{"compound": "AgCuAl2", "space_group": "P-6m2", "system": "+3% biaxial strain in the (10-10) plane, other dimensions held", "method": "BLYP", "density of states within about 0.2 eV of the Fermi energy [states/eV per atom]": 0.267}
{"compound": "Ga3N2As", "space_group": "P3m1, trigonal", "method": "r²SCAN", "density of states within about 0.2 eV of the Fermi energy [states/eV per atom]": 0.086}
{"compound": "AlMoCoTi", "space_group": "F-43m, cubic", "method": "GGA-PBE", "density of states within about 0.2 eV of the Fermi energy [states/eV per atom]": 1.094, "spin polarization ratio near the Fermi energy [%]": -11.20, "maximum atom-resolved spin moment [μB]": 1.367, "free-carrier plasma energy averaged over all directions [eV]": 3.947, "ρ0λ averaged over transport directions [10⁻¹⁶ Ω m²]": 9.551}
{"compound": "CrWP4", "space_group": "Cm, monoclinic", "method": "r²SCAN", "density of states within about 0.2 eV of the Fermi energy [states/eV per atom]": 0.167}
{"compound": "CuW", "space_group": "P4/nmm, tetragonal", "system": "on the lattice of TiCu", "method": "GGA-PBEsol", "density of states within about 0.2 eV of the Fermi energy [states/eV per atom]": 0.689, "average Fermi velocity [10⁵ m/s]": 3.520}
{"compound": "GaIn3Se4", "space_group": "Cmmm, orthorhombic", "system": "+3% uniaxial strain along [001]", "method": "r2SCAN+rVV10", "density of states within about 0.2 eV of the Fermi energy [states/eV per atom]": 0.357}
{"compound": "NbZrCN", "space_group": "P4/mmm, tetragonal", "system": "-1% uniaxial strain along [001]", "method": "vdW-DF-cx", "density of states within about 0.2 eV of the Fermi energy [states/eV per atom]": 0.361, "average Fermi velocity [10⁵ m/s]": 7.816, "energy relative to the unstrained structure [meV atom⁻¹]": 2.428, "uniaxial normal stress (compression negative) [GPa]": -6.708}
{"compound": "Mn2ReCSn", "space_group": "P4/mmm, tetragonal", "system": "-0.5% biaxial strain in the (001) plane", "method": "GGA-PBEsol", "density of states within about 0.2 eV of the Fermi energy [states/eV per atom]": 0.553, "spin polarization ratio near the Fermi energy [%]": -26.49, "maximum atom-resolved spin moment [μB]": 1.328, "energy relative to the unstrained structure [meV atom⁻¹]": 1.226, "average in-plane normal stress (+ tensile, − compressive) [GPa]": -3.020}
{"compound": "MnCrB8", "space_group": "C2/m, monoclinic", "method": "GGA-PBE", "density of states within about 0.2 eV of the Fermi energy [states/eV per atom]": 0.160, "spin polarization ratio near the Fermi energy [%]": 27.09, "maximum atom-resolved spin moment [μB]": 0.622}
{"compound": "MoNaO2", "space_group": "R-3m, rhombohedral", "method": "DFT-LDA", "density of states within about 0.2 eV of the Fermi energy [states/eV per atom]": 0.259, "average Fermi velocity [10⁵ m/s]": 6.674}
{"compound": "O3-sodium nickel oxide", "space_group": "R-3m, rhombohedral", "method": "GGA-PBE", "density of states within about 0.2 eV of the Fermi energy [states/eV per atom]": 0.545, "average Fermi velocity [10⁵ m/s]": 1.349, "spin polarization ratio near the Fermi energy [%]": 99.93, "maximum atom-resolved spin moment [μB]": 0.747, "experimental value": "NaNiO2 (monoclinic Jahn-Teller distorted layered structure, C2/m): ordered moment 1 μB (powder, for Ni, neutron diffraction)"}
{"compound": "Ga3P2Sb", "space_group": "P3m1", "method": "GGA-PBEsol", "density of states within about 0.2 eV of the Fermi energy [states/eV per atom]": 0.034, "modulus of rigidity (Hill average) [GPa]": 41.06, "Young's modulus E in the Hill approximation [GPa]": 102.9, "elastic stiffness constant C11 [GPa]": 128.3, "elastic stiffness constant C12 [GPa]": 42.70, "elastic stiffness constant C13 [GPa]": 34.05}